| compound | space group | case | functional | V/N [Å³/atom] | observed |
|---|---|---|---|---|---|
| gadolinium telluride Gd4Te7 | P-4m2 | - | r2SCAN | 31 | - |
| In7GaSb8 | P-4m2 | - | HSE06+D3 | 33 | - |
| L10 PdZn | P4/mmm | - | r2SCAN | 14 | volume 14.06 Å³/atom (diffraction) |
| lanthanum nickel silver germanide La2Ni4AgGe3 | P-4m2 | - | r2SCAN | 17 | - |
| gadolinium nickel silicide Gd3NiSi2 | Pnma | - | r2SCAN | 22 | volume 22.32 Å³/atom (diffraction) |
| As3TeSe2 | P-3m1 | - | rev-vdW-DF2 | 24 | - |
| Zr6NiBi2 intermetallic | P-62m | - | r2SCAN | 22 | - |
| lanthanum nickel telluride La2Ni2Te | P63/mmc | - | r2SCAN+rVV10 | 25 | - |
| C14 Co3Nb2Si | - | - | r2SCAN | 13 | - |
| InSb3Se6 | P21/m | - | r2SCAN+rVV10 | 28 | - |
| rubidium neodymium tungsten oxide RbNdW2O8 | C2/c | - | r2SCAN | 14 | - |
| SnC6P2H18Cl4 | P21/c | - | r2SCAN | 12 | volume 11.98 Å³/atom (188 K, diffraction) |
| Fe | Fm-3m | no spin | r2SCAN | 10 | Fe (Fm-3m): volume 11.58 Å³/atom (diffraction) |
| neodymium magnesium titanium oxide Nd2MgTiO6 | P21/c | - | r2SCAN | 12 | - |
| strontium tin phosphide SrSn2P2 | R-3m | - | r2SCAN | 26 | - |
| Ra3SiO5 | I4/mcm | - | r2SCAN | 18 | - |
| half-Heusler ZrNiSn | F-43m | - | r2SCAN | 19 | volume 19.04 Å³/atom (diffraction) |
| niobium aluminum boride NbAlB4 | P6/mmm | - | r2SCAN+rVV10 | 9 | - |
| yttrium indium sulfide YInS3 | P21/m | - | HSEsol | 27 | - |
| ordered BeCdSn2As0.125P3.875 | P1 | - | r2SCANh | 22 | - |
| praseodymium iridium germanide Pr2Ir3Ge5 | Ibam | - | r2SCAN | 19 | - |
| PtGeSe | Pca21 | - | r2SCAN+rVV10 | 18 | volume 18.24 Å³/atom (diffraction) |
| calcium vanadium oxide CaV5O7 | P21 | - | r2SCAN+U | 10 | - |
| yttrium molybdenum oxide Y2MoO5 | Pnma | - | r2SCAN | 11 | - |